Simulation summary

With r²SCAN, we obtain for the (110) facet of IrCu in No. 123 (7.5 Å film) a density of states N(E) averaged over approximately EF ± 0.2 eV of 1.591 states/eV per atom.

Calculations on PbSnI6 in No. 146 with MACE-MPA-0+D3(BJ) (machine-learned potential) yield a C44 of 4.35 GPa and a νH of 0.327.

With GGA-PBEsol, we obtain for a neutral O vacancy (VO) (site 3 of 4) in WGe2SiO8 in No. 35 (24-atom cell, from the pure elements) a defect formation enthalpy ΔHf of 4.66 eV.

When Co (Fm-3m) is measured, the volume is 11.13 Å³/atom (291 K, diffraction). Calculations on fcc cobalt with optB88-vdW yield an average volume per atom of 10.8 Å³ per atom.

With HSE06@PBE, we obtain for the (11-20) facet of InGaPAs in No. 160 (8.3 Å film) a calculated minimum direct band gap of 1.787 eV.

With DFT-LDA, we obtain for CoAl4 in I4/m a density of states N(E) averaged over approximately EF ± 0.2 eV of 0.484 states/eV per atom.

Calculations on the (111) surface of LuIn3 in Pm-3m (7.8 Å film) with GGA-PBEsol (remark: doubtful) yield a density of states N(E) averaged over approximately EF ± 0.2 eV of 0.562 states/eV per atom.

With r²SCAN, we obtain for AlIn2GaAsP3 in No. 8 an AlIn2GaAs4–AlIn2GaP4 mixing energy (P-42m endmembers as reference) of 4.966 meV/atom.

With r²SCAN, we obtain for the (10-10) facet of Sn3STe2 in No. 164 (7.5 Å film) an electron affinity (EA) of 4.39 eV.

With MS2, we obtain for the (110) surface of RuIrGaAl in P4mm (6.3 Å film) (remark: doubtful: it includes the strain energy of another functional's geometry) a surface energy γ of 2.32 J/m².

Calculations on Ga3Al2PSb4 in No. 8 with GGA-PBE yield a density of 4.626 g/cm³, an average nearest-neighbor distance ⟨dNN⟩ of 2.572 Å, a lattice parameter a of 22.34 Å, a lattice constant b of 4.303 Å, a unit cell dimension c of 6.060 Å and a conventional unit-cell parameter β of 105.7 °.

With GGA-PBEsol, we obtain for Ag2Sb2TeSe3 in I4/mmm a ΔHf of -0.11 eV/atom.

Calculations on the (11-20) facet of ordered Ta0.5Nb0.5C in No. 166 (6.3 Å film) with GGA-PBEsol yield a surface energy γ of 3.54 J/m².

Experiment gives KSbS2 (C2/c) a band gap of 1.67 eV (polycrystal, 300 K, database entry flagged as not calculated). With HSE, we obtain for KSbS2 in No. 15 a calculated E_gap of 2.18 eV.

With GGA-PBEsol, we obtain for IrCuAl2 in No. 123 a density of states N(E) averaged over approximately EF ± 0.4 eV of 0.274 states/eV per atom.

With GGA-PBEsol, we obtain for the (010) facet of ScCoSi in No. 62 (7.9 Å film) a WF of 4.20 eV.

With GGA-PBE, we obtain for the (10-10) facet of delafossite InCuO2 in No. 166 (3.9 Å film) a surface energy γ of 1.17 J/m².

Calculations on ZrTi2N3 in No. 139 with AM05 yield a density of states N(E) averaged over approximately EF ± 0.4 eV of 0.404 states/eV per atom.

In experiments on NaAlSi2O6 (C2/c), the volume is 10.06 Å³/atom (diffraction). Calculations on jadeite (NaAlSi2O6) in No. 15 with SevenNet-0 (machine-learned potential) yield an average volume per atom of 10.4 Å³ per atom.

Calculations on the (11-20) facet of NiAs-type chromium monotelluride (4.0 Å film) with GGA-PBE (remark: doubtful: it includes the strain energy of another functional's geometry) yield a surface energy γ of 0.22 J/m².

With PBE+D3(BJ), we obtain for a sheet of α-titanium(III) chloride (1 layer) a cleavage energy of 0.23 J/m².

Calculations on the (100) facet of PtAuSn8 in No. 21 (9.7 Å film) with GGA-PBEsol yield a calculated E_gap of 0.00 eV.

Calculations on a Mg-for-In substitution (MgIn) (site 3 of 3) in ordered InP0.8Sb0.2 in No. 119 (10% Mg) with B3LYP (remark: doubtful) yield a total spin moment ms of the cell of 0.009 Bohr magnetons and a max. atomic spin moment ms of 0.001 Bohr magnetons.

Calculations on the (100) facet of GeSi2 in No. 119 (7.9 Å film, hydrogen-capped) with HSE yield an electron affinity (EA) of 3.16 eV.

With GGA-PBE, we obtain for HfZrO4 in P21/c an average volume per atom of 12.9 Å³ per atom.

With optB88-vdW, we obtain for a neutral Cu interstitial in Ge11Si in P3m1 (36-atom cell) a calculated highest occupied to lowest unoccupied eigenvalue gap of 0.000 eV.

Calculations on a neutral N vacancy (site 4 of 8) in Ge5SnN8 in Pm (28-atom cell, from the pure elements) with DFT-LDA (remark: doubtful: it includes the strain energy of another functional's geometry) yield a defect formation enthalpy ΔHf of 2.77 eV.

With GGA-PBE, we obtain for the (001) facet of TiGeSi in No. 15 (4.3 Å film) (remark: doubtful: it includes the strain energy of another functional's geometry) a surface energy γ of 1.53 J/m².

Calculations on a neutral B vacancy (VB) (site 4 of 4) in B6N5P in No. 146 (48-atom cell) with r²SCAN yield a total spin moment ms of the cell of 3 Bohr magnetons and a max. atomic spin moment ms of 0.374 Bohr magnetons.

Calculations on LaSbTe in No. 129 with PBE+D3(BJ) (remark: doubtful) yield a density of states N(E) averaged over approximately EF ± 0.4 eV of 0.210 states/eV per atom.

Experimentally, Ag (Fm-3m) has a mean surface energy of 1.14 J/m². Calculations on the (0001) facet of 2H-elemental silver (11.8 Å film) with DFT-LDA yield a surface energy γ of 1.14 J/m².

With HSE06@PBE, we obtain for a sheet of ordered Sn0.5Ge0.5S in No. 11 (2 layers) an electron affinity (EA) of 3.71 eV.